SevenNet-l3i5 (machine-learned potential) gives In3Y4BN8 (space group P3m1) (at p = 5 GPa) a V/N of 15.6 Å^3/atom. r2SCAN+rVV10 predicts that ordered Nb2.5Ta0.5W2 (space group P4/mmm) has a V/N of 16.9 Å^3/atom. r²SCAN gives In6AlP5Sb2 (space group R3m) (biaxial ε∥ = -1.2%, (0001) plane) a V/N of 27.0 Å^3/atom. rev-vdW-DF2 predicts that Hf2S2TeSe (space group Pmc21) has a V/N of 25.3 Å^3/atom. r²SCAN predicts that Ca3Sc3Ge2TaO14 (space group P321) has a V/N of 13.5 Å^3/atom. non-SCC DFTB (tight binding) predicts that SiO2 (space group P6_322) has a V/N of 14.7 Å^3/atom. Measurements on SiO2 (P3221) find a volume of 12.56 Å³/atom (diffraction). GGA-PBEsol predicts that In3AlN3P (space group P3m1) has a V/N of 16.2 Å^3/atom. HSE gives ordered Si0.4Ge0.6 (space group R3m) (at p = 3 GPa) a V/N of 20.9 Å^3/atom. PET-OMat-S (machine-learned potential) predicts that Au8In (space group I4/mmm) has a V/N of 18.3 Å^3/atom. GGA-PBEsol gives Cd3Zn4SSe6 (space group Cm) (uniaxial [010] strain of -0.75%) a V/N of 24.2 Å^3/atom. r²SCAN predicts that LiY2RuO6 (space group C2/m) (at p = 5 GPa) has a V/N of 10.9 Å^3/atom. HSE gives La4PdAg3 (space group Pmm2) a V/N of 28.4 Å^3/atom. PET-OMAD-S (machine-learned potential) predicts that Ir3AgCu4 (space group Cm) has a V/N of 13.2 Å^3/atom. GGA-PBEsol predicts that Zr3Pd (space group Pm-3n) has a V/N of 19.8 Å^3/atom. SevenNet-0 (machine-learned potential) predicts that MgTiO3 (space group Cmcm) has a V/N of 9.9 Å^3/atom. In experiments on MgTiO3 (R-3), the volume is 10.25 Å³/atom (diffraction). GGA-PBEsol gives BaGa4O7 (space group Pmn2_1) (biaxial ε∥ = +1%, (001) plane) a V/N of 14.4 Å^3/atom. GGA-PBEsol predicts that PbSnSeTe (space group P4mm) (uniaxial [001] strain of +3%) has a V/N of 30.8 Å^3/atom. GGA-PBEsol gives Ba3HfTi2O9 (space group Amm2) (-2.25% biaxial strain in the (010) plane) a V/N of 12.9 Å^3/atom. PET-OMat-S (machine-learned potential) predicts that CaCo3CuB (space group P6/mmm) (biaxial ε∥ = -0.75%, (0001) plane) has a V/N of 12.6 Å^3/atom. PET-OMat-S (machine-learned potential) gives Hf2MnFeIr2Al2 (space group P-4m2) a V/N of 14.8 Å^3/atom. r²SCAN predicts that Zn2CdSe3 (space group Cmc2_1) has a V/N of 24.7 Å^3/atom. r²SCAN gives Na3AlF6 (space group I4/mmm) (at 5 GPa) a V/N of 12.9 Å^3/atom. As measured, Na3AlF6 (P21/c) at ambient pressure has a volume of 11.74 Å³/atom (diffraction). GGA-PBEsol predicts that Pb2Ge3C (space group P3m1) has a V/N of 24.1 Å^3/atom. GGA-PBEsol gives LaNi2In (space group P6_3/mmc) a V/N of 19.3 Å^3/atom. r²SCAN predicts that Ag4Mg5Tl (space group P4/mmm) (biaxial ε∥ = +3%, (001) plane) has a V/N of 19.5 Å^3/atom. HSE gives Hf6SnSi (space group Pm-3) a V/N of 20.8 Å^3/atom. GFN1-xTB (tight binding) predicts that ordered Sn0.25Si0.75 (space group P-4m2) has a V/N of 24.1 Å^3/atom. GGA-PBEsol predicts that K2GeF6 (space group Fm-3m) has a V/N of 15.3 Å^3/atom. In experiments on K2GeF6 (P-3m1), the volume is 14.13 Å³/atom (diffraction). SevenNet-l3i5 (machine-learned potential) predicts that TaMo2 (space group Cmmm) has a V/N of 16.6 Å^3/atom. GGA-PBEsol gives V7Ag (space group I4/mmm) a V/N of 13.4 Å^3/atom. GGA-PBEsol gives CrCo3 (space group Pm-3m) a V/N of 10.1 Å^3/atom. PET-OMat-S (machine-learned potential) gives Zr4SnC2Sb (space group P-6m2) (at p = 9 GPa) a V/N of 17.0 Å^3/atom.